- MgZnO2 (Cm), -3% biaxial strain in the (001) plane: PBE+D3(BJ) (remark: doubtful) hole mass (harmonic mean over directions) 0.879 m_e
- Al₃PAsSb (Cm, #8): DFT (PBEsol) density 3.565 g/cm³, mean distance to the nearest neighbour 2.437 Å, lattice constant a 13.52 Å, lattice constant b 4.079 Å, lattice constant c 5.761 Å, β of the conventional cell 115.2 °
- Mn₂SiO₄ (Fd-3m, #227): rSCAN (remark: not the ground state) net moment 1.43 μB/atom
- PbTi₂SnO₆ (P4/mmm, #123): DFT (PBEsol) calculated band gap 0.98 eV
- PbSi₂CGe₂ (P3m1, #156): PET-OMAD-S (machine-learned potential) energy of formation 0.32 eV/atom
- IrCo₃ (Cmmm, #65), (001)-plane biaxial strain: +3%: SevenNet-l3i5 (machine-learned potential) volume 12.2 Å³/atom
- LiMgN (Pnma, #62), (100)-plane biaxial strain: -4.5%: PET-MAD-S 1.6 (machine-learned potential) energy relative to the unstrained cell 33.58 meV/atom, mean in-plane stress, positive in tension -12.61 GPa
- NbAs (I41md), on the lattice of NbP: DFT (r2SCAN) elastic constant C44 100.4 GPa, Poisson's ratio (Hill average) 0.308, longitudinal speed of sound in a polycrystal 6.834 km/s, transverse speed of sound in a polycrystal 3.597 km/s, elastic Debye temperature 475.8 K; vs experimental value: unstrained NbAs (Weyl semimetal phase, I41md): Debye temperature = 450 K (single crystal, calorimetric, thermal relaxation calorimetry)
- Mg₂Br₃F, 2D slab: PBE0@PBE (remark: doubtful) ionization energy 7.53 eV
- Mn₂AsBr (R3m, #160): r2SCAN+rVV10 net moment 0.00 μB/atom
- InAuO (P4/mmm, #123): DFT (r2SCAN) (remark: doubtful: it relaxed to a cell whose proportions differ from the given one's by over 8%) volume 17.7 Å³/atom
- anatase TiO2 (I41/amd): DFT (PBEsol) lowest optical phonon at the zone centre (negative if imaginary) 139.4 cm⁻¹, mean electronic relative permittivity 6.716, long-wavelength refractive index (mean over directions) 2.591, birefringence (extraordinary less ordinary index) -0.113; vs experimental value: electronic permittivity = 6.25 (anatase, single crystal, from square of refractive index), refractive index = 2.6 (anatase, at 589 nm, natural mineral), size of the birefringence = 0.073 (anatase, at 589 nm, uniaxial negative)
- HfTi₄V₂N₇ (R3m, #160): DFT (PBE) density of states within about 0.4 eV of the Fermi level 0.533 states/eV per atom
- Pd₂PtCo₃O₆ (C2/m, #12), external pressure of 10 GPa: PW91 volume 10.1 Å³/atom
- NbWS₄ (Cm, #8), (100)-plane biaxial strain: -1.2%: PBE+D3(BJ) density of states within about 0.2 eV of the Fermi level 0.461 states/eV per atom, energy relative to the unstrained cell 4.694 meV/atom, mean in-plane stress, positive in tension -3.330 GPa
- 1T-PtSe2 (P-3m1), -2% biaxial strain in the (0001) plane: rev-vdW-DF2 density of states within about 0.2 eV of the Fermi level 0.189 states/eV per atom, mean Fermi velocity 3.698 10⁵ m/s, energy relative to the unstrained cell 9.004 meV/atom, mean in-plane stress, positive in tension -3.328 GPa